DFT results

## hexagonal C2 Hf1 Si1 (space group P6_3mc, no. 186), neutral interstitial H (H_i), +0.8% biaxial strain in the (0001) plane of the ordered structure, 32-atom supercell
GGA-PBE results
calculated width of the largest electronic gap close to EF: 1.034 eV
calculated energy separation between the highest filled and lowest empty states: 0.000 eV

## boron nitride, N-site C (C_N) in a sheet, 1 in every 16 substituted
HSE results
calculated width of the largest electronic gap close to EF: 3.020 eV
calculated energy separation between the highest filled and lowest empty states: 2.303 eV
net spin magnetization integrated over the cell: 1 Bohr magnetons
largest on-site spin moment: 0.252 Bohr magnetons

## GaAl2Sb3 (space group P3m1), Hg substituting for Al (site 1 of 2), 1 in 8
r²SCAN results
calculated width of the largest electronic gap close to EF: 0.533 eV
calculated energy separation between the highest filled and lowest empty states: 0.000 eV

## rock-salt CaS (space group Fm-3m), Bi substituting for S, 6.25% Bi
r2SCAN0+D4 results
calculated width of the largest electronic gap close to EF: 2.321 eV
calculated energy separation between the highest filled and lowest empty states: 0.000 eV
net spin magnetization integrated over the cell: 1 Bohr magnetons
largest on-site spin moment: 0.338 Bohr magnetons
expt.: undoped CaS (Fm-3m): band gap = 4.41 eV

## trigonal Hg1 S2 Zn1 (space group P3m1, no. 156), neutral Zn-on-Hg antisite (Zn_Hg), 36-atom simulation cell
HSE06@PBE results
calculated width of the largest electronic gap close to EF: 1.624 eV
calculated energy separation between the highest filled and lowest empty states: 1.624 eV

## monoclinic Ga3 Mg2 O8 Sc1 (space group Cm, no. 8), Ga-site Al (Al_Ga) (site 3 of 3), 1 in every 6 substituted
DFT-LDA results
calculated width of the largest electronic gap close to EF: 2.487 eV
calculated energy separation between the highest filled and lowest empty states: 2.487 eV

## tetragonal Hf1 O8 Zr3 (space group P-4m2, no. 115), Zr-site La (La_Zr) (site 1 of 2), 16.7% La substitution
HSE results
calculated width of the largest electronic gap close to EF: 5.331 eV
calculated energy separation between the highest filled and lowest empty states: 0.000 eV

## TiSn3S6Se2 (space group Cm)
GGA-PBE results
calculated width of the largest electronic gap close to EF: 0.235 eV
calculated energy separation between the highest filled and lowest empty states: 0.235 eV

## trigonal As1 Ga3 P2 (space group P3m1, no. 156), neutral As-on-P antisite (As_P) (site 2 of 2), 24-atom simulation cell
GGA-PBE results
calculated width of the largest electronic gap close to EF: 0.933 eV
calculated energy separation between the highest filled and lowest empty states: 0.933 eV

## rhombohedral Be5 O4 S1 (space group R3m, no. 160), S-site Se (Se_S), 1 in every 4 substituted
PBE0@PBE results
calculated width of the largest electronic gap close to EF: 1.956 eV
calculated energy separation between the highest filled and lowest empty states: 1.956 eV

## ScAlO3 perovskite (space group Pnma)
PBE0 results
calculated width of the largest electronic gap close to EF: 7.317 eV
calculated energy separation between the highest filled and lowest empty states: 7.317 eV

## LuGa2AlO6 (space group R3), Zn substituting for Al, 1 in 4
HSEsol results
calculated width of the largest electronic gap close to EF: 4.351 eV
calculated energy separation between the highest filled and lowest empty states: 0.000 eV
net spin magnetization integrated over the cell: 1 Bohr magnetons
largest on-site spin moment: 0.127 Bohr magnetons

## corundum-type gallium oxide
HSE06@PBE results
calculated width of the largest electronic gap close to EF: 4.740 eV
calculated energy separation between the highest filled and lowest empty states: 4.740 eV
expt.: band gap = 5.1 eV (α, corundum)

## monoclinic Al8 As7 Sb1 (space group Pm, no. 6), neutral Sb-on-As antisite (Sb_As) (site 6 of 7), 32-atom simulation cell
TPSS results
calculated width of the largest electronic gap close to EF: 1.343 eV
calculated energy separation between the highest filled and lowest empty states: 1.343 eV

## wurtzite cadmium sulfide (space group P6_3mc, no. 186), neutral S monovacancy (V_S), 36-atom simulation cell
HSE06@PBE results
calculated width of the largest electronic gap close to EF: 2.729 eV
calculated energy separation between the highest filled and lowest empty states: 2.729 eV
expt.: undoped CdS (wurtzite, P63mc): band gap = 2.5 eV

## trigonal Al2 As1 Ga1 P2 (space group P3m1, no. 156)
GGA-PBEsol results
calculated width of the largest electronic gap close to EF: 1.263 eV
calculated energy separation between the highest filled and lowest empty states: 1.263 eV

## trigonal S1 Se3 W2 (space group P3m1, no. 156), neutral Se-on-W antisite (Se_W) (next to 6 Se), 24-atom simulation cell
GGA-PBE results
calculated width of the largest electronic gap close to EF: 0.313 eV
calculated energy separation between the highest filled and lowest empty states: 0.000 eV

## ZrTiO4 (space group Pmc21), N substituting for O (next to 2 Zr), 1 in 16
GGA-PBE results
calculated width of the largest electronic gap close to EF: 1.494 eV
calculated energy separation between the highest filled and lowest empty states: 0.679 eV
expt.: undoped ZrTiO4 (alloy, Pbcn): band gap = 3.65 eV (diffuse reflectance at room temperature)

## tungsten disulfide, neutral S monovacancy (V_S) in a sheet, 36-atom simulation cell
GGA-PBE results
calculated width of the largest electronic gap close to EF: 1.295 eV
calculated energy separation between the highest filled and lowest empty states: 1.295 eV

## Zr2S3Se (space group P3m1), I substituting for S (site 1 of 3), 1 in 12
r2SCAN+rVV10 results
calculated width of the largest electronic gap close to EF: 0.504 eV
calculated energy separation between the highest filled and lowest empty states: 0.000 eV

## rhombohedral Ba2 La1 O6 Ta1 (space group R-3, no. 148), Ta-site W (W_Ta), 1 in every 4 substituted
HSE results
calculated width of the largest electronic gap close to EF: 3.338 eV
calculated energy separation between the highest filled and lowest empty states: 0.747 eV
largest on-site spin moment: 0.366 Bohr magnetons

## Al2O3 (space group R-3), P substituting for O, 1 in 24
PBE0@PBE results
calculated width of the largest electronic gap close to EF: 2.846 eV
calculated energy separation between the highest filled and lowest empty states: 2.728 eV
net spin magnetization integrated over the cell: 1 Bohr magnetons
largest on-site spin moment: 0.277 Bohr magnetons
expt.: undoped Al2O3 (α (sapphire), R-3c): band gap = 8.8 eV

## monoclinic N8 Si5 Sn1 (space group Pm, no. 6), neutral Sn self-interstitial (Sn_i), 28-atom simulation cell
r²SCAN results
calculated width of the largest electronic gap close to EF: 1.845 eV
calculated energy separation between the highest filled and lowest empty states: 1.845 eV

## monoclinic Cd1 Mg4 O6 Zn1 (space group Pm, no. 6), neutral O monovacancy (V_O) (next to 5 Mg and 1 Zn), 24-atom simulation cell
PBE+D3(BJ) results
calculated width of the largest electronic gap close to EF: 1.538 eV
calculated energy separation between the highest filled and lowest empty states: 1.538 eV